Formula; Space group; System; Method; Remark; Result; experiment
Cd14SnTe16; Cm; -; HSE; -; calculated band-gap energy 1.03 eV; -
NbCu4In5; P4/mmm; -; r²SCAN; -; E_form 0.03 eV per atom; -
LiBaMgInSe4; I-4; -; r²SCAN; -; E_form -1.46 eV per atom; -
Pd15CuBeBi7; P1; compare: mixture; RPBE against the same mixture relaxed again; -; RPBE reaction energy for formation from the competing phases 58 meV per atom; -
Zr20Co6As21; P-3m1; -; r²SCAN; -; E_form -1.10 eV per atom; -
La3Sc2Al3O12; Ia-3d; -; r²SCAN; -; magnetic moment per atom 0.00 μ_B/atom; -
Fe3Co3B2Te; P42/mcm; -; r²SCAN; -; "G 72 GPa; elastic modulus 183 GPa"; -
AgRh2Te4; C2/m; -; r²SCAN+rVV10; -; E_form -0.34 eV per atom; -
LaPaO4; I41/amd; -; r²SCAN; -; bulk modulus K 191 GPa; -
HfTiO4; C2/m; -; r²SCAN; -; E_form -3.53 eV per atom; HfTiO4 (orthorhombic alpha-PbO2 type, disordered, Pbcn): formation enthalpy = -2034 kJ/mol (powder, 298 K, oxide-melt solution calorimetry with tabulated oxide enthalpies)
CoPt4Ga2; Ibam; -; r²SCAN; -; magnetic moment per atom 0.00 μ_B/atom; -
PtTi4O10; I41/a; -; r²SCAN; -; calculated band-gap energy 1.77 eV; -
HfW2O8(100); P213; on: cation; r²SCAN; -; "ΔE_ads(H2O) at a metal/metalloid cation site -1.33 eV; ΔE_ads(NH3) at a metal/metalloid cation site -1.53 eV; H2O adsorption energy minus NH3 adsorption energy on a metal/metalloid cation 0.20 eV"; -
GaZr2TaO8; I-4; -; HSE; -; calculated band-gap energy 5.03 eV; -
ScHfZrAl; Pmmm; -; r²SCAN; -; "D_calc 6.87 g/cc; E_hull (compound itself excluded from the hull) 64 meV per atom; energy of cohesion 5.17 eV per atom; DOS at the Fermi level 0.89 per eV per atom"; -
LiSn2O3(OH)3; P1; -; r²SCAN+rVV10; -; mean atomic volume 10.0 Å^3/atom; -
CaZr6C2; P-3m1; -; r²SCAN; the magnetic order is undecided; "maximum magnetic moment on an individual atom 0.15 μB; magnetization 0.00 T; modulus of the electron spin polarization P(E_F) 0.00 %; energy change from FM to the most stable non-FM ordering -1 meV per magnetic atom"; -
Si3As2H6(100); I213; -; r²SCAN; -; ionisation energy 6.00 eV; -
wolframite-type InVO4; -; -; HSE; -; "calculated minimum direct band gap 3.04 eV; calculated band-gap energy (incl. SOC) 3.04 eV"; -
HfSnB; P-3m1; -; r²SCAN; -; calculated band-gap energy 0.00 eV; -
Ni2AlSi; P4/mmm; (103) surface, no spin; r²SCAN; -; work function 4.70 eV; -
Ra2GeO4; C2/m; -; r²SCAN; -; "surface energy weighted by Wulff facet area fractions 0.52 J m-2; largest {hkl} Wulff area fraction 33 %; degree of flatness of the equilibrium particle shape 1.15; elongation of the Wulff shape 1.41; sphericity of the equilibrium crystal shape 0.87; ΔE_f (5 nm particle) -2.497 eV per atom"; -
Gd5Rh11; P3m1; -; r²SCAN; -; bulk modulus K 158 GPa; -
Pt8AlSnGe6; Pm; -; r²SCAN; -; "D_calc 13.32 g/cc; DOS at the Fermi level 0.24 per eV per atom"; -
KTlBa5Nb8O26; C2/m; -; r²SCAN; -; bulk modulus K 61 GPa; -
NaBeAsO4; I-4; -; r²SCAN; -; "D_calc 3.37 g/cc; E_hull (compound itself excluded from the hull) -64 meV per atom; energy of cohesion 4.81 eV per atom"; -
CaO; P4/mmm; -; r²SCAN; -; bulk modulus K 99 GPa; CaO (Fm-3m): bulk modulus = 112 GPa (piston displacement)
Mo4AgB4Sb; I-42m; -; GGA-PBEsol; -; bulk modulus K 193 GPa; -
BiInSn6Te8; Fm-3m; -; r²SCAN; -; "D_calc 6.53 g/cc; energy of cohesion 2.92 eV per atom; DOS at the Fermi level 0.002 per eV per atom"; -
LaY2N3; P4/nmm; -; r²SCAN; -; "D_calc 6.17 g/cc; E_hull (compound itself excluded from the hull) 47 meV per atom; energy of cohesion 6.19 eV per atom"; -
Li3Ga4AsTe6; R3; -; r²SCAN; -; magnetic moment per atom 0.00 μ_B/atom; -
Ag2CdSn3Se2S6; R-3m; -; r²SCAN+rVV10; -; E_form -0.48 eV per atom; -